DFT results

1. CsNa₂RbS₄Zn₂ (No. 5): SOGGA conduction-band effective mass 0.26 m_0
2. CdSn₄Te₅ (No. 87), (100) surface, 4.9 Å thick film: hybrid DFT (HSE06) computed band gap 0.00 eV
3. MgHg3Te4 (Pmn21), neutral Te vacancy (site 2 of 3), 32-atom cell, from the pure elements: hybrid DFT (HSE06) ΔE_f 2.00 eV
4. NbS₃Se₃W₂ (No. 156), Sb-on-Nb substitution, substituted fraction x = 1/4: DFT-LDA (remark: doubtful: it includes the strain energy of another functional's geometry) energy of substitution 4.53 eV
5. CdGa₄P₄S (No. 8): PBE0 computed largest energy gap near the Fermi level 3.118 eV, computed E_LUMO − E_HOMO 3.118 eV
6. Cr₄Mo (No. 87), (101) surface, 10.6 Å thick film: DFT (r2SCAN) work function 4.11 eV
7. BaCoO₈S₂ (No. 148), neutral Co vacancy, relative to the pure elements, supercell of 48 atoms: DFT (PBEsol) ΔE_f 2.27 eV
8. NaCuZnSnS4 (I-4): HSEsol mean atomic volume 21.7 Å³ per atom
9. Mn2Fe4Co (C2): DFT (r2SCAN) magnetization M 2.88 μB/atom
10. IrScTi (No. 62), (100) surface, 9.7 Å thick film: MACE-MPA-0 (machine-learned potential) surface energy σ 1.60 J/m^2
11. S₅Se₃ (No. 1): rev-vdW-DF2 mean interatomic distance between sulfur and its 2 nearest neighbouring atoms 2.199 Å
12. NbNiTa (No. 70), (100) surface, 3.8 Å thick film: r2SCAN+SOC (remark: doubtful: the average over energy may be far from the value at the Fermi level itself, and can even change the other way) density of states within about 0.2 eV of the Fermi energy 1.207 states/eV per atom
13. Y2Ni3 (Cmce): DFT (PBEsol) computed band gap 0.00 eV
14. PbS₅Sn₄ (No. 79), (100) surface, 4.6 Å thick film: AM05 EA 3.87 eV
15. Ge₂N₈SiSn₃ (No. 8), neutral N vacancy (site 6 of 6), 28-atom simulation cell: DFT (PBEsol) computed largest energy gap near the Fermi level 0.520 eV, computed E_LUMO − E_HOMO 0.000 eV
16. Ni₂Ti (No. 194): DFT (r2SCAN) mean atomic volume 12.2 Å³ per atom
17. rutile TiO2 (P42/mnm): DFT (PBEsol) mean atomic volume 10.3 Å³ per atom; vs measured: volume = 10.41 Å³/atom (diffraction)
18. Pd₃Se₂ (No. 63): DFT (PBEsol) formation energy -0.26 eV/atom
19. S₈Se₂Sn₅ (No. 164), Cl-on-S substitution (site 3 of 4), substituted fraction x = 1/24: HSE06+D3(BJ) computed E_LUMO − E_HOMO 0.000 eV
20. BGeMn₆Si (No. 174): SOGGA formation energy -0.34 eV/atom
21. GeSc (No. 62): hybrid DFT (HSE06) computed band gap 0.00 eV
22. NbSnTa (No. 107), (100) surface, 3.5 Å thick film: HISS+SOC computed band gap 0.00 eV
23. AuCuPt₂ (No. 166): DFT (PBEsol) computed band gap 0.00 eV
24. AgAuCa₆ (No. 139), (100) surface, 13.0 Å thick film: DFT (r2SCAN) work function 2.85 eV
25. HKPd (No. 63), (100) surface, 5.4 Å thick film: hybrid DFT (HSE06) IP 3.45 eV
26. Hf₃N₂Sn (No. 194), neutral antisite Sn on the Hf sublattice (6-fold site), relative to the pure elements, supercell of 36 atoms: MACE-MPA-0 (machine-learned potential) ΔE_f 5.76 eV
27. Pd₃Si₄Y₂Zn (No. 115), Au-on-Pd substitution (4-fold site), substituted fraction x = 1/12: DFT (r2SCAN) unit-cell edge length a 4.090 Å, cell length c 10.25 Å, average distance from the dopant site to its 4 nearest neighbors 2.554 Å, relative change in volume per atom 0.555 %
28. MgPd₇Te₂ (No. 139), neutral Pd vacancy (8-fold site), 30-atom simulation cell: TM density of states within about 0.4 eV of the Fermi energy 0.497 states/eV per atom
29. Ga₅Sr (No. 191), (101̄0) surface, 11.8 Å thick film: DFT (PBEsol) (remark: doubtful) density of states within about 0.2 eV of the Fermi energy 0.600 states/eV per atom
30. BaYZn2Ge2, (11-20) film, about 8 Å thick (on the ordered crystal's own axes), with Hg for the outermost Zn: hybrid DFT (HSE06) density of states within about 0.2 eV of the Fermi energy 0.496 states/eV per atom
31. Al₅CoCu₄ (No. 12), (010) surface, 8.0 Å thick film: DFT-LDA work function 4.85 eV
32. AsF₆K (No. 166), (112̄0) surface, 11.2 Å thick film: WC computed band gap 4.46 eV